| formula | symmetry | case | method | remark | result | lab value |
|---|---|---|---|---|---|---|
| Fe1 O5 Sr1 Y2 | P4/mbm, no. 127 | - | r2SCAN meta-GGA | - | theoretical k-mesh bandgap (can be wider than the actual bandgap, values under 0.1 eV given as 0) 1.31 eV | - |
| CsBaI3 | Pm-3m | - | GGA-PBE | - | incompressibility 11 GPa | - |
| Pt3 Rh6 Ta1 Ti2 | Pmm2, no. 25 | - | DFT-LDA | - | calculated density 14.71 g/cm³; ⟨dNN⟩ 2.670 Å; a 3.796 Å; b 3.820 Å; c lattice constant 11.52 Å; average nearest-neighbor distance at the 12-coordinate Rh site 2.692 Å | - |
| Co1 Ge4 Ni2 Ti1 | Pm, no. 6 | - | GGA-PBEsol | - | near-Fermi-level density of states (DOS, window half-width ≈ 0.2 eV) 0.571 states/eV per atom | - |
| Pd | Fm-3m | - | GGA-PBEsol | doubtful | near-Fermi-level density of states (DOS, window half-width ≈ 0.4 eV) 1.630 states/eV per atom | - |
| In2TeSe | P63mc | - | rev-vdW-DF2 | - | atomic volume 33.2 A^3/atom | - |
| WMo2Pt6 | C2/m | - | PET-OMat-S (machine-learned potential) | - | VRH shear modulus G 121.7 GPa; modulus of elasticity (Hill average) 317.0 GPa | - |
| CdCu3SnSiO8 | R3m | - | vdW-DF2 | - | total magnetic moment per atom 0.21 μB per atom | - |
| K2MnS2 | Ibam | - | DFT-LDA | - | theoretical bandgap energy 0.83 eV | - |
| Ca1 Mo6 S8 | R-3, no. 148 | - | GGA-PBEsol | - | atomic volume 17.8 A^3/atom | - |
| C1 Hf1 N4 Ti4 | Imm2, no. 44 | - | PET-MAD-S 1.6 (machine-learned potential) | - | VRH shear modulus G 156.7 GPa; modulus of elasticity (Hill average) 387.9 GPa; Poisson's ratio νH in the Hill approximation 0.238; longitudinal sound velocity vl (polycrystalline) 7.978 km/s; polycrystalline transverse sound velocity 4.680 km/s; θD^el 713.0 K | - |
| Ge3 Mo2 Si5 Ti2 | Amm2, no. 38 | - | MACE-MPA-0 (machine-learned potential) | - | formation energy -0.37 eV per atom | - |
| O6 Ti3 V1 | Cmmm, no. 65 | - | r2SCAN meta-GGA | - | largest atomic spin magnetic moment 2.560 μ_B | - |
| LiAg2 | P2/m | +1% uniaxial strain along [010] | SevenNet-l3i5 (machine-learned potential) | without LO-TO splitting | ω_max(Γ) 353 cm⁻¹ | - |
| rock-salt yttrium monoarsenide | Fm-3m, no. 225 | on the lattice of ErAs | r2SCAN meta-GGA | - | near-Fermi-level density of states (DOS, window half-width ≈ 0.2 eV) 0.081 states/eV per atom | - |
| Au1 Co1 Cu1 | P3m1, no. 156 | - | GGA-PBEsol | - | theoretical bandgap energy 0.00 eV | - |
| Sr1 Zn13 | Fm-3c, no. 226 | -2% biaxial strain in the (001) plane | GGA-PBEsol | - | near-Fermi-level density of states (DOS, window half-width ≈ 0.4 eV) 0.153 states/eV per atom; strain energy Es 9.295 meV per atom; half-trace of the in-plane stress tensor (compression negative) -4.517 GPa | - |
| Cr1 Mo1 N2 | Pmm2, no. 25 | - | vdW-DF-cx | - | near-Fermi-level density of states (DOS, window half-width ≈ 0.2 eV) 0.622 states/eV per atom; average Fermi velocity 3.557 10⁵ m/s | - |
| Ag1 In1 Te2 | P-42₁m, no. 113 | +3% biaxial strain in the (100) plane | r2SCAN meta-GGA | - | c lattice constant 4.506 Å; calculated density 6.662 g/cm³; ⟨dNN⟩ 2.865 Å; shortest center-to-vertex distance in the In coordination polyhedron 2.985 Å; distance from In to its farthest first-shell neighbor 3.139 Å; strain perpendicular to the (100) plane -3.410 % | unstrained Ag1 In1 Te2 (chalcopyrite, I-42d): density 6.12 g/cm³ (X-ray) |
| HfZrMo2N4 | Pmm2 | +1% biaxial strain in the (001) plane | SevenNet-0 (machine-learned potential) | - | atomic volume 11.2 A^3/atom | - |
| anti-NiAs-type niobium(III) nitride | - | - | optB88-vdW | without LO-TO splitting | ω_max(Γ) 585 cm⁻¹ | - |
| ordered Hg₀.₅Zn₀.₅Te | P6₃mc, no. 186 | - | HSE06 hybrid DFT | - | theoretical direct gap Eg,dir 0.505 eV | - |
| Ge1 Ir2 Pt2 Si1 | P3m1, no. 156 | - | PET-OMat-S (machine-learned potential) | - | C44 83.81 GPa | - |
| Pt | Fm-3m | - | rev-vdW-DF2 | - | atomic volume 15.5 A^3/atom | volume 15.08 Å³/atom (diffraction) |